Au₂ZnAl₂ (space group Pmmn), (010) slab, slab thickness = 6.5 Å by SOGGA (remark: doubtful: it includes the strain energy of another functional's geometry) → surface energy 1.23 J/m2
Ti₂Te₃ (space group R3̄), neutral vacant Ti site (6-fold site), cell size N_atoms = 30 by r2SCAN → mean outward shift of the defect site's first shell of neighbours -0.025 Å, largest shift of a host atom 0.085 Å
AlGa2N3 (space group Cmc21), (100) surface, 14.2 Å film by HSE06@PBE → ionization energy 6.81 eV
PdIn₆ (space group P4/mmm), neutral vacant In site (site 1 of 3), cell size N_atoms = 28 by HSE06 → density of states within about 0.4 eV of the Fermi level 0.400 states/eV per atom
LaPdSn₂ (space group Cmcm), (001) slab, slab thickness = 6.9 Å by PBEsol → density of states within about 0.2 eV of the Fermi level 0.913 states/eV per atom
chalcopyrite CGSe, substitutional Na on the Cu site, 1-in-8 replacement by PBEsol → substitution energy -0.83 eV
double perovskite strontium copper tungstate by r2SCAN → volume 12.4 Å³/atom; vs lab value: volume = 12.40 Å³/atom (diffraction)
La₃RuIn (space group P6₃/mmc) by HSEsol → computed band gap 0.00 eV